Simulation summary

| compound | space group | case | theory | cell volume per atom [Å^3/atom] | lab value |
|---|---|---|---|---|---|
| V$_{3}$TaN$_{4}$ | Cmm2, #35 | - | DFT (PBEsol) | 9.0 | - |
| diamond-cubic Ge | Fd-3m | - | DFT-LDA | 21.8 | volume = 22.64 Å³/atom (298 K, diffraction) |
| ordered Hf$_{0.5}$Ti$_{0.5}$C | Pmmn, #59 | - | SG4 | 11.1 | - |
| ZnLiCsS$_{2}$ | I$\bar{4}$m2, #119 | - | PET-OMAD-S (machine-learned potential) | 22.1 | - |
| YLiSe$_{2}$ | I4$_{1}$/amd, #141 | - | r2SCAN meta-GGA | 23.3 | - |
| In5AlP4Sb2 | P3m1 | - | r2SCAN meta-GGA | 27.7 | - |
| AlHgRbF$_{6}$ | P312, #149 | - | r²SCAN+rVV10 | 17.1 | - |
| TiRb$_{2}$Cl$_{4}$Br$_{2}$ | I4/mmm, #139 | - | DFT (PBEsol) | 28.6 | - |
| Ag$_{3}$Rb$_{2}$FrSb$_{2}$ | R$\bar{3}$m, #166 | - | r2SCAN meta-GGA | 35.3 | - |
| orthorhombic SiS$_{2}$ | - | -2.25% [010] uniaxial strain | r²SCAN+D4 | 24.4 | unstrained SiS2 (Ibam): volume = 24.96 Å³/atom (diffraction) |
| Ag$_{5}$MgSr | I$\bar{4}$m2, #119 | - | DFT (PBEsol) | 20.0 | - |
| Au$_{3}$Ru | Pm$\bar{3}$m, #221 | - | r2SCAN meta-GGA | 16.5 | - |
| Pt$_{5}$TiP | P4/mmm, #123 | - | MACE-MPA-0 (machine-learned potential) | 15.4 | - |
| Al$_{3}$PSb$_{2}$ | P3m1, #156 | - | PET-OMAD-S (machine-learned potential) | 26.0 | - |
| Fe3Ge | Pm-3m | -1.6% biaxial strain in the (001) plane | BLYP | 12.5 | unstrained Fe3Ge (P63/mmc): volume = 12.21 Å³/atom (diffraction) |
| TiLa$_{2}$CaO$_{6}$ | R$\bar{3}$, #148 | - | HSE06 hybrid DFT | 13.6 | - |
| IrBa | R$\bar{3}$m, #166 | - | BEEF-vdW | 38.4 | - |
| CGe$_{5}$Si$_{2}$ | Pmm2, #25 | - | GFN1-xTB (tight binding) | 20.1 | - |
| Nb$_{2}$CuSb$_{3}$ | P$\bar{4}$m2, #115 | - | DFT-LDA | 19.2 | - |
| L10 FeNi | - | - | optPBE-vdW | 11.4 | volume = 11.49 Å³/atom (diffraction) |
| Ga$_{2}$Se$_{2}$Te | I4$_{1}$md, #109 | -3% (110) biaxial strain | HSE06 hybrid DFT | 28.4 | unstrained Ga2Se2Te (I41md): volume = 28.26 Å³/atom (diffraction) |
| YTlS$_{2}$ | R3m, #160 | - | SevenNet-0 (machine-learned potential) | 26.9 | - |
| AlBN$_{2}$ | Cm, #8 | +1.5% (001) biaxial strain | rev-vdW-DF2 | 9.3 | - |
| NaYSe2 | P-3m1 | - | HSE06 hybrid DFT | 26.0 | - |